Formula, Symmetry, System, Method, Remark, Result, observed
WMoO6, -, "sheet, -1% biaxial strain in its plane", GGA-PBEsol, -, "hole mass (harmonic mean over directions) 1.173 m_e; energy relative to the unstrained cell 3.011 meV/atom; mean in-plane stress, positive in tension -2.435 N/m", -
CoMnSc, "Amm2, orthorhombic", -, GGA-PBE, doubtful, volume 13.8 Å³ per atom, -
T-phase bismuth ferrite, -, -1.5% biaxial strain in the (001) plane, rev-vdW-DF2, -, lattice constant a 3.659 Å; lattice constant c 4.837 Å; density 8.022 g/cm³; mean distance to the nearest neighbour 1.991 Å; shortest distance from O to its first shell of neighbours 1.862 Å; longest distance from O to its first shell of neighbours 1.954 Å, "unstrained BiFeO3 (phase not stated): density 8.38 g/cm³ (ceramic, X-ray density, nominal composition, minor impurity phases present, X-ray diffraction)"
rock-salt GaP, Fm-3m, -, r²SCAN, -, volume 16.7 Å³ per atom, GaP (F-43m): volume 20.24 Å³/atom (diffraction)
MnPbCl2I2, -, "2D sheet, +2.4% biaxial strain in its plane", HSE03, -, ionization potential 6.73 eV, -
InGaAlSb3, Imm2, -, GGA-PBEsol, without LO-TO splitting, top optical phonon 316 cm⁻¹, -
Co3Fe4Mn, "Cmm2, orthorhombic", +0.75% biaxial strain in the (001) plane, MEAM (force field), -, "energy relative to the unstrained cell 1.310 meV/atom; mean in-plane stress, positive in tension 2.391 GPa", -
InLiO, P4/mmm, "+1.5% biaxial strain in the (001) plane, other dimensions held", GGA-PBE, -, calculated band gap 0.00 eV, -
BaSr2Ti3O9, P4/mmm, +3% uniaxial strain along [110], GGA-PBEsol, -, "hole mass (harmonic mean over directions) 1.176 m_e; energy relative to the unstrained cell 9.139 meV/atom; uniaxial stress, positive in tension 8.238 GPa", -
TaSc3O7, "C222_1, orthorhombic", +0.8% biaxial strain in the (010) plane, mBJ, doubtful, hole mass (harmonic mean over directions) 2.027 m_e, -
TiNbSi2, Immm, -, GGA-PBEsol, -, density of states within about 0.2 eV of the Fermi level 0.485 states/eV per atom; mean Fermi velocity 5.442 10⁵ m/s, -
ZrTaGe2Si2, C2, -, rSCAN, doubtful: it includes the strain energy of another functional's geometry, energy of formation -0.40 eV per atom, -
InBAs2, "R3m, rhombohedral", -, GGA-PBEsol, -, volume 20.4 Å³ per atom, -
NbTaNa2O6, "P4/mmm, tetragonal", -, SevenNet-0 (machine-learned potential), -, elastic constant C44 67.37 GPa; Poisson's ratio (Hill average) 0.279; longitudinal speed of sound in a polycrystal 7.633 km/s; transverse speed of sound in a polycrystal 4.228 km/s; elastic Debye temperature 600.2 K, -
HgNaP, "P4/nmm, tetragonal", -, GGA-PBEsol, -, energy of formation -0.12 eV per atom, -
ordered Sn0.75Si0.25O2, "C2/m, monoclinic", -, GGA-PBE, -, volume 11.3 Å³ per atom, -